DFT results

Task: estimate the DFT-LDA result for ordered ScIn0.5Al0.5O3 (R3) (+1% (0001) biaxial strain) (remark: doubtful).
Answer: hole mass (harmonic mean over directions) 1.355 m_e

Q: What does DFT (PBE) give for Rb4PtPdF12 (R-3m) (P = 1.5 GPa) (remark: doubtful)?
A: The electron effective mass is 4.24 electron masses.

Q: What does DFT (PBEsol) give for InAgOTe (P3m1)?
A: The density of states within about 0.2 eV of the Fermi level is 0.456 states/eV per atom and the mean Fermi velocity is 4.480 10⁵ m/s.

Task: estimate the DFT (PBEsol) result for MoZrN2 (P-6m2).
Answer: volume 10.7 Å³ per atom

Q: What does DFT-LDA give for CuAu-ordered In0.5Ga0.5P (+2% (001) biaxial strain)?
A: The theoretical smallest direct gap is 0.859 eV.
Measurements on unstrained In0.5Ga0.5P (alloy, F-43m) find a band gap of 1.9 eV (295 K).

Q: What does r²SCAN+D3(BJ)-ATM give for TaNbO5 (P1) (remark: doubtful)?
A: The electron effective mass is 2.28 electron masses.

Q: What does DFT (PBE) give for D019 Ti3Ga (P63/mmc)?
A: The volume is 16.3 Å³ per atom.
Experiment gives it a volume of 16.54 Å³/atom (diffraction).

Task: estimate the r2SCAN meta-GGA result for elpasolite dipotassium sodium hexafluoroaluminate (under biaxial strain of +2% in the (111) plane, other dimensions fixed) (remark: doubtful).
Answer: hole mass (harmonic mean over directions) 3.948 m_e

Task: estimate the DFT (PBE) result for ordered Ge1.5Si1.5N4 (P-6).
Answer: static dielectric constant 9.2

Task: estimate the DFT (PBEsol) result for AuAg7InGa (Pm).
Answer: formation energy -0.01 eV per atom

Task: estimate the DFT (PBE) result for ZnTiIr2 (Fm-3m) (-2.4% (111) biaxial strain) (remark: without LO-TO splitting).
Answer: highest zone-center phonon 262 cm⁻¹

Q: What does rev-vdW-DF2 give for HfSi3C2Ge2 (P3m1)?
A: The density of states within about 0.2 eV of the Fermi level is 0.342 states/eV per atom.

Task: estimate the DFT (PBE) result for ordered HfSn0.5Si0.5O4 (Cmm2) (-1.5% (010) biaxial strain).
Answer: volume 11.2 Å³ per atom

Task: estimate the r2SCAN meta-GGA result for PbGeP2 (P3m1) (remark: doubtful).
Answer: hole mass (harmonic mean over directions) 0.424 m_e

Q: What does DFT (PBEsol) give for LaYO3 (lanthanum yttrium oxide) (P3m1) (-3.6% (0001) biaxial strain)?
A: The theoretical band gap is 4.09 eV.

Task: estimate the AM05 result for cassiterite (stannic oxide) (+2% (110) biaxial strain) (remark: without LO-TO splitting).
Answer: highest zone-center phonon 713 cm⁻¹
In experiments on unstrained SnO2 (rutile (cassiterite), P42/mnm), the highest zone-centre phonon is 773 cm⁻¹ (Raman).

Task: estimate the HSE06@PBE result for a free-standing 2D crystal of SbI3 (antimony triiodide) (biaxial strain ε∥ = +1.6%).
Answer: ionization energy 6.66 eV

Task: estimate the r2SCAN meta-GGA result for InNiF3 (Pm-3m).
Answer: magnetic moment 0.00 μB per atom

Q: What does DFT (PBEsol) give for ordered Ta0.375Nb0.625 (Pmmm)?
A: The volume is 17.5 Å³ per atom.

Task: estimate the SevenNet-0 (machine-learned potential) result for ordered LiCl0.75Br0.25 (P4/mmm).
Answer: formation energy -1.55 eV per atom

Task: estimate the DFT (PBE) result for HfSn3O8 (P2) (keeping the HfTi3O8 lattice) (remark: without LO-TO splitting).
Answer: highest zone-center phonon 824 cm⁻¹

Task: estimate the BLYP result for SrScCuS3 (Cmcm).
Answer: volume 21.7 Å³ per atom

Task: estimate the PET-OMAD-S (machine-learned potential) result for Ca4Cu2PbBi (R-3m).
Answer: lowest optical phonon at the zone centre (negative if imaginary) 46.92 cm⁻¹

Task: estimate the GLLB-SC result for BaO (barium monoxide) (P4/nmm) (remark: doubtful).
Answer: hole mass (harmonic mean over directions) 1.959 m_e

Q: What does r2SCAN meta-GGA give for Ta3W2C5 (R-3m) (+3% (0001) biaxial strain)?
A: The strain normal to the (0001) plane is -2.231 %.

Q: What does rSCAN give for hexagonal nickel(II) selenide (P63/mmc)?
A: The formation energy is -0.27 eV per atom.
Experimentally, NiSe (phase not stated) has a formation enthalpy of -74.893 kJ/mol.

Task: estimate the DFT (PBE) result for CaPb2PSb (P3m1).
Answer: shear modulus (Hill average) 11.55 GPa, Young's modulus (Hill average) 30.08 GPa, elastic constant C11 61.27 GPa, elastic constant C12 21.46 GPa and elastic constant C13 11.81 GPa

Q: What does r²SCAN+D3(BJ) give for CuAu-ordered In0.5Ga0.5Sb (P-4m2)?
A: The shear modulus (Hill average) is 27.20 GPa, the Young's modulus (Hill average) is 68.90 GPa, the energy relative to the P3m1 structure is -17.81 meV/atom, the Poisson's ratio (Hill average) is 0.266, the Vickers hardness (empirical estimate) is 4.107 GPa and the longitudinal speed of sound in a polycrystal is 3.888 km/s.

Task: estimate the DFT (PBEsol) result for cubic sodium selenoantimonate (under biaxial strain of +2% in the (001) plane, other dimensions fixed).
Answer: energy relative to the unstrained cell 3.039 meV/atom and mean in-plane stress, positive in tension 0.912 GPa

Q: What does DFT-LDA give for TlCaBr3 (thallium calcium bromide) (Pm-3m) (keeping the CsCaBr3 lattice)?
A: The hole mass (harmonic mean over directions) is 1.474 m_e.

Task: estimate the DFT (PBE) result for NaSr2O6Br (Fm-3m) (on the lattice of NaSr2O6I).
Answer: electron effective mass 0.47 electron masses

Task: estimate the PET-OMat-S (machine-learned potential) result for antiperovskite Fe3GaC.
Answer: lowest optical phonon at the zone centre (negative if imaginary) 157.3 cm⁻¹